## CuGeSe₇Y₃ (P6₃)
derived from DFT (r2SCAN) results
r²SCAN bandgap before the G₀W₀ correction: 1.48 eV

## Ca₃O₁₄Si₄V₂ (C2/c)
r2SCAN+U results
highest magnetic moment on any atom: 1.46 μ_B
μ_0M_s: 0.00 T
energy change from FM to the most stable non-FM ordering: -7 meV per magnetic atom

## mullite-type Bi₂Fe₄O₉
HSE06 results
enthalpy of formation: -1.56 eV per atom

## scheelite-type BaMoO₄, gap: HSE06
the Bethe-Salpeter equation (on r2SCAN's bands) results
S1 exciton binding energy (BSE): 2.175 eV
E(first bright exciton) − E(S1): 361 meV
offset above S1 of the lowest singlet exciton that is not optically dark: 165 meV
total oscillator strength of the lowest bright exciton: 0.35 per nm³
oscillator strength f of the lowest-energy bright exciton, maximized over light polarization: 1.0 per nm³
E(S1) − E(T1): 326.2 meV

## CoGaNa₂O₄ (Pc)
HSE06 results
computed direct gap Eg^dir: 3.15 eV
ρ_calc: 3.72 g/cc
decomposition energy ΔEd (compound minus competing phases): 34 meV per atom

## GeO₄Ti (P2/c)
r2SCAN results
enthalpy of formation: -2.54 eV per atom

## Be4Te3Se (P-4m2)
r2SCAN+rVV10 results
ρ_calc: 4.92 g/cc
decomposition energy ΔEd (compound minus competing phases): 28 meV per atom
cohesive energy per atom: 3.77 eV per atom

## defect chalcopyrite In₂Se₄Zn
G0W0@r2SCAN results
computed Eg,dir − Eg (G0W0, no excitonic effects): 0.00 eV

## rock-salt NaCl (Fm-3m)
HSE06 results
computed energy band gap: 6.65 eV
lab value: band gap 8.5 eV (NaCl type)

## Mg₂Sb₂Sr (P-3m1)
r2SCAN+rVV10 results
ρ_calc: 4.20 g/cc
decomposition energy ΔEd (compound minus competing phases): -121 meV per atom
cohesive energy per atom: 3.17 eV per atom
lab value: density 4.2 g/cm³ (Al2CaSi2 type, X-ray density)

## As₃LaSi (Pna2₁)
r2SCAN results
V/N: 24.4 Å³/atom
lab value: As3LaSi (Pbca): volume 23.89 Å³/atom (diffraction)

## Mn₂Sb₂Sr (I4/mmm)
r2SCAN results
ρ_calc: 5.52 g/cc
decomposition energy ΔEd (compound minus competing phases): 21 meV per atom
cohesive energy per atom: 3.33 eV per atom

## ZnGa2SiP4 (I-42m)
r2SCAN results
B0: 91 GPa

## AuLiSe₂ (C2/m)
r2SCAN+rVV10 results
V/N: 21.7 Å³/atom

## Fe₃Ti₅ (Immm), (001) face
r2SCAN results
E_vac − EF: 4.26 eV

## Bi₂O₅Zn (Pbca)
HSE06, with r2SCAN's spin-orbit correction results
computed cell absorber Eg: 1.40 eV

## Eu3PbO (Pm-3m)
r2SCAN results
ρ_calc: 8.85 g/cc
decomposition energy ΔEd (compound minus competing phases): -71 meV per atom
cohesive energy per atom: 4.14 eV per atom
DOS at the Fermi level: 0.39 per eV per atom

## MgCr2O4 (Fd-3m), (100) surface
PBEsol results
remark: may be polar
γ_surf: 1.74 J/m^2

## Ag₄Al₄Sc₃ (Immm)
r2SCAN results
B0: 93 GPa

## NiScSi (Pnma)
r2SCAN results
B0: 142 GPa

## Li₂O₃Rh (C2/m), bands: r2scan, kelvin: 600
r2SCAN+DMFT on the frontier bands at 600 K results
instantaneous local magnetic moment along one axis from DMFT on the frontier bands: 1 μ_B

## ZrTaN3 (Pnma), (100) surface
r2SCAN results
γ_surf: 1.22 J/m^2

## Bi₂CaMg₂ (P-3m1)
r2SCAN results
enthalpy of formation: -0.71 eV per atom

## CdSb₂Sn (I-42d)
r2SCAN results
enthalpy of formation: -0.09 eV per atom